Simulation summary

crystal, space group, system, measured, functional, result
MgCdTe2, #122, -, -, r²SCAN, r2SCAN electronic dielectric constant 6.01
Cd2TeSe, #160, -, -, HSE, calculated band-gap energy 1.06 eV
Fe2(SO4)3, R-3, -, -, r²SCAN, incompressibility 50 GPa
CsCuSnS3, #115, -, -, r²SCAN+rVV10, ρ_calc 4.44 g/cm³; E_compound − E_competing phases 24 meV/atom; E_coh 3.70 eV atom⁻¹
Cs2GeSe3, P21/c, -, -, r²SCAN+rVV10, ΔH_f -1.04 eV atom⁻¹
CsPt4Ge4, #87, -, -, r²SCAN, net spin moment 0.00 μ_B/atom
β-Cd(OH)2, -, -, "Cd(OH)2 (P-3m1): band gap = 4.45 eV (nanostructure, 40 nm, optical absorption)", HSE, calculated band-gap energy 3.43 eV
Ca3YSc8O16, #6, -, -, r²SCAN, ΔH_f -3.67 eV atom⁻¹
W7MoSe16, #187, -, -, r²SCAN+rVV10, incompressibility 52 GPa
Ta3NbNi2, #42, -, -, "r²SCAN, from the Fermi surface", average plasma frequency ω_p 3.86 eV
CaTa2O6(010) slab, #60, -, -, r²SCAN, valence band maximum below the vacuum level 7.53 eV
CsRbTeCl2F4, P-1, -, -, HSE, calculated band-gap energy 5.11 eV
BaAgC8, #183, -, -, r²SCAN+rVV10, shear modulus μ 59 GPa; Young's modulus 143 GPa
SrGeN2, #14, -, -, HSE, calculated band-gap energy 3.94 eV
MoAuB2, P3m1, (0001) surface, -, r²SCAN, surface energy σ 1.36 J/m2
ScAl2Ge2(01-12) slab, #164, -, -, r²SCAN, work function φ 4.24 eV